At the DFT-PBEsol level, Ag2HfO6S (Fm-3m, No. 225) shows a mean electron effective mass of 0.32 electron masses.

According to DFT-PBEsol, CsHSb (C2/m, No. 12) (remark: doubtful: the gap is so narrow that the bands may be inverted) has a mean electron effective mass of 0.44 electron masses.

According to DFT-r2SCAN, AgK2LiO4Pb (Cm, No. 8) (lattice fixed to that of K2NaLiPbO4) has a mean electron effective mass of 0.41 electron masses.

At the DFT-r2SCAN level, Cs4Pb4I3Cl9 (Pm) (+2% biaxial strain in the (100) plane) shows a mean electron effective mass of 0.88 electron masses.

According to mBEEF, KAsS3 (Immm) has a mean electron effective mass of 1.19 electron masses.

At the DFT (LDA) level, beryllium selenide (P-3m1, No. 164) (lattice fixed to that of BeS) shows a mean electron effective mass of 0.49 electron masses.

At the TASK level, SeOF2 (Pca21) shows a mean electron effective mass of 1.27 electron masses.

At the DFT-PBEsol level, Al4As4BP (Imm2, No. 44) (lattice fixed to that of Ga4BPAs4) shows a mean electron effective mass of 0.34 electron masses.

According to HISS, C10F8 (P2_1/c, No. 14) (+0.8% [010] uniaxial strain) (remark: doubtful: the k-points may have missed a band edge, or a crossing of bands) has a mean electron effective mass of 6.84 electron masses.

According to DFT-PBEsol, PbSb2O6 (P-31m) has a mean electron effective mass of 0.40 electron masses.

According to PBEsol+D3, LaFCl2 (R3m) (+1.5% uniaxial strain along [1-100], other dimensions held) (remark: doubtful: it relaxed to a cell whose proportions differ from the given one's by over 8%) has a mean electron effective mass of 7.89 electron masses.

As measured, unstrained SnO2 (P42/mnm) has an electron mass of 0.3 m_e (density-of-states). At the WC level, α-PbO2-type SnO2 (Pbcn) (-4.5% biaxial strain in the (100) plane) shows a mean electron effective mass of 0.18 electron masses.

According to rVV10, Cl6CrInSn (P3, No. 143) ([1-100]–[11-20] shear strain: +4.5%) (remark: doubtful) has a mean electron effective mass of 1.76 electron masses.

At the r2SCAN+rVV10 level, C4H16Cl6N2Pt (Immm, No. 71) (-0.8% [100] uniaxial strain) (remark: doubtful) shows a mean electron effective mass of 1.57 electron masses.

According to DFT-PBEsol, CaLa2PbO6 (R-3) has a mean electron effective mass of 0.64 electron masses.

According to DFT-r2SCAN, UCdO4 (R-3m) (remark: doubtful) has a mean electron effective mass of 3.55 electron masses.

At the DFT-PBEsol level, Ag2Ba2O2Se2Zn (I4/mmm, No. 139) shows a mean electron effective mass of 0.10 electron masses.

At the r2SCAN-L level, Br2ClHTl4 (P2/m, No. 10) (remark: doubtful) shows a mean electron effective mass of 0.31 electron masses.

At the TASK level, CsRbNaAs (P63mc) (at 4 GPa) shows a mean electron effective mass of 0.30 electron masses.

According to GLLB-SC, Rb2InGaAs2O (Cm) (at 3 GPa) has a mean electron effective mass of 0.31 electron masses.

At the optB88-vdW level, BaCu2O2 (I4_1/amd, No. 141) (-1% [100] uniaxial strain) shows a mean electron effective mass of 0.32 electron masses.

According to GLLB-SC, Hf3Si3N8 (C2) has a mean electron effective mass of 0.73 electron masses.

According to rVV10, C3H12AlN (R3m) (on the lattice of C3H12GaN) (remark: doubtful) has a mean electron effective mass of 1.71 electron masses.

At the DFT-r2SCAN level, Cd6S4SeTe (Cm, No. 8) shows a mean electron effective mass of 0.13 electron masses.

Experimentally, ZnS (F-43m) has an electron mass of 0.2 m_e (infrared cyclotron resonance in pulsed fields). At the DFT-PBEsol level, 4H-ZnS (P63mc) shows a mean electron effective mass of 0.17 electron masses.

According to DFT-HSE06, cesium hydrogen sulfide (P2_1/m, No. 11) has a mean electron effective mass of 0.39 electron masses.

At the HLE17 level, HfSe6Zr2 (P-31c, No. 163) (biaxially strained by +1% in the (0001) plane) shows a mean electron effective mass of 0.66 electron masses.

At the mBJ level, GeO6TaY (P312, No. 149) (biaxially strained by -2% in the (0001) plane) (remark: doubtful) shows a mean electron effective mass of 1.27 electron masses.

At the r2SCAN+D3(BJ) level, cyclooctasulfur monoxide (Pca2_1, No. 29) (at 8 GPa) shows a mean electron effective mass of 1.05 electron masses.

At the DFT-PBEsol level, AlCaInSe4 (I-4, No. 82) (under biaxial strain of +2% in the (100) plane, other dimensions fixed) shows a mean electron effective mass of 0.26 electron masses.

At the DFT-PBEsol level, C6CoCu3N6 (P-31m, No. 162) shows a mean electron effective mass of 2.02 electron masses.

At the DFT-PBEsol level, AgF6GeTl (F-43m, No. 216) (lattice fixed to that of NaTlGeF6) shows a mean electron effective mass of 0.83 electron masses.